{"compound": "LuGaAl2O6", "space_group": "R3", "method": "MACE-MPA-0 (machine-learned potential)", "bulk elastic modulus [GPa]": 182}
{"compound": "ordered GaSe0.5S0.5", "system": "freestanding sheet", "method": "PBE+D3(BJ)", "remark": "doubtful", "directionally averaged hole effective mass (harmonic mean) [m_e]": 2.730}
{"compound": "SnSi3C4", "space_group": "P3m1", "system": "+0.75% biaxial strain in the (0001) plane", "method": "GW (G0W0@PBEsol)", "computed direct band gap [eV]": 3.416}
{"compound": "Pt1 Se2", "system": "freestanding sheet, in-plane ε_xx = ε_yy = -1%", "method": "GGA-PBE", "valence band maximum below the vacuum level [eV]": 5.6}
{"compound": "hexagonal N1 Zr1", "space_group": "P63/mmc", "system": "+1.5% uniaxial strain parallel to [11-20]", "method": "DFT-LDA", "remark": "doubtful", "average Fermi velocity [10⁵ m/s]": 4.726}
{"compound": "27R-SiC", "space_group": "R3m", "system": "+1% biaxial strain in the (0001) plane", "method": "PET-OMat-S (machine-learned potential)", "E(ε) − E(0) [meV per atom]": 3.704, "half-trace of the in-plane stress tensor (compression negative) [GPa]": 5.523}
{"compound": "RuCuTi2", "space_group": "P4/mmm", "method": "PET-OMat-S (machine-learned potential)", "volume [Å3/atom]": 15}
{"compound": "Co3NiSi4", "space_group": "R3", "method": "GGA-PBEsol", "volume [Å3/atom]": 11}
{"compound": "orthorhombic As1 Ga1 In2 Sb2", "space_group": "Imm2", "method": "r²SCAN", "formation energy from the elements [eV atom⁻¹]": -0.3}
{"compound": "rock-salt ZnO", "space_group": "Fm-3m", "system": "-1% biaxial strain in the (110) plane", "method": "GW (G0W0@PBE)", "computed direct band gap [eV]": 2.969, "experiment": "unstrained ZnO (hexagonal, P63mc): band gap 3.3 eV"}
{"compound": "Bi1 La1 O1 S2", "system": "freestanding sheet, in-plane ε_xx = ε_yy = +3%", "method": "GGA-PBE", "electron affinity (EA) [eV]": 4.4}
{"compound": "monoclinic ordered Ge0.3Si0.7", "space_group": "Cm", "method": "SevenNet-0 (machine-learned potential)", "Debye temperature from elastic constants [K]": 409.1}
{"compound": "monoclinic Mg3 Mn1 O16 V8", "space_group": "Cm", "method": "PBE+U", "a-axis lattice constant [Å]": 10.55, "lattice parameter b [Å]": 6.053, "lattice constant c [Å]": 10.56, "β angle of the conventional unit cell [°]": 110.0}
{"compound": "hexagonal As4 Co2 Mo1 V1", "space_group": "P-6m2", "method": "GGA-PBE", "electronic DOS in a window of about ±0.2 eV centered on the Fermi energy [states/eV per atom]": 0.510}
{"compound": "rhombohedral Ag2 Sn2 Sr1 Zr1", "space_group": "R3m", "system": "biaxially strained by +1.6% in the (0001) plane", "method": "rev-vdW-DF2", "computed band gap [eV]": 0.0}
{"compound": "monoclinic C3 Ta2 W1", "space_group": "C2/m", "system": "biaxially strained by +1% in the (001) plane", "method": "GGA-PBEsol", "a-axis lattice constant [Å]": 13.71, "lattice parameter b [Å]": 3.151, "lattice constant c [Å]": 6.185, "volumetric mass density [g/cm3]": 14.87, "average nearest-neighbor distance [Å]": 2.202, "smallest first-neighbour distance of carbon [Å]": 2.194}
{"compound": "cubic F1 Li1", "space_group": "Pm-3m", "method": "DFT-LDA", "volume [Å3/atom]": 8, "experiment": "F1 Li1 (Fm-3m): volume 8.17 Å³/atom (diffraction)"}
{"compound": "1T-NbTe2", "space_group": "P-3m1", "method": "DFT-LDA", "electronic DOS in a window of about ±0.2 eV centered on the Fermi energy [states/eV per atom]": 0.627, "average Fermi velocity [10⁵ m/s]": 4.693}
{"compound": "rhombohedral Bi2 Fe1 O6 Sc1", "space_group": "R3", "system": "biaxially strained by -0.5% in the (0001) plane", "method": "GGA-PBE", "(0001) out-of-plane strain [%]": 0.324}
{"compound": "monoclinic ordered PTa0.5Nb0.5O4", "space_group": "Pm", "method": "GGA-PBEsol", "average P-site bond length (7 nearest neighbors) [Å]": 2.379}
{"compound": "delta′-Ti2N", "system": "biaxially strained by -1% in the (100) plane", "method": "PET-MAD-S 1.6 (machine-learned potential)", "volume [Å3/atom]": 12, "experiment": "unstrained Ti2N (I41/amd): volume 12.58 Å³/atom (diffraction)"}
{"compound": "Se1 Sn1", "system": "freestanding sheet, in the GeSe lattice", "method": "HSE03", "valence band maximum below the vacuum level [eV]": 4.3}
{"compound": "monoclinic Ca2 O6 Sc1 V1", "space_group": "P21/c", "method": "CHGNet 0.3.0 (machine-learned potential)", "lowest zone-centre optic mode frequency (negative when imaginary) [cm-1]": -304.5}
{"compound": "monoclinic Ge2 Si6 Ta1 Ti2 Zr1", "space_group": "C2", "method": "AM05", "remark": "doubtful: it includes the strain energy of another functional's geometry", "formation energy from the elements [eV atom⁻¹]": -0.6}